First-principles data

- K3OI in P4/mmm: PBEsol atomic volume 29 A^3/atom; vs observed: K3OI (Pm-3m): volume 29.49 Å³/atom (diffraction)
- MnFePt4Ni4 in P2/m, No. 10: PBEsol+SOC (remark: not the ground state) magnetic moment per atom 0.9 μ_B/atom
- Ni3SnN in Pm-3m, +1.5% biaxial strain in the (111) plane: PBEsol D(E) averaged from about 0.2 eV below to about 0.2 eV above EF 0.734 states/eV per atom, elastic strain energy 3.003 meV/atom, direction-averaged in-plane stress σip (positive for tension) 2.765 GPa
- TaIr3Al2 in P4/mmm, No. 123: PBEsol enthalpy of formation -0.9 eV/atom